Computed values

[r2SCAN+D3(BJ)] InMgSrBa [F-43m]: volume = 36.3 Å³ per atom
[HSE06 hybrid DFT] Ag2ThBa2Se5 [C2/m]: volume = 29.3 Å³ per atom
[r2SCAN meta-GGA] NiCo5Fe6 [P-3m1]: volume = 11.4 Å³ per atom
[r2SCAN meta-GGA] Ba2SiSe3S2 [Cm]: volume = 29.7 Å³ per atom
[DFT (PBEsol)] Zn2AgY3 [P4/mmm]: volume = 22.1 Å³ per atom
[r2SCAN+SOC] Al2InTi3 [P4/mmm]: volume = 17.0 Å³ per atom
[DFT (PBEsol)] ZnMgO2 [P4/nmm]: volume = 9.5 Å³ per atom
[DFT (PBEsol)] HgDy [Pm-3m]: volume = 25.1 Å³ per atom [measured: volume 24.84 Å³/atom (diffraction)]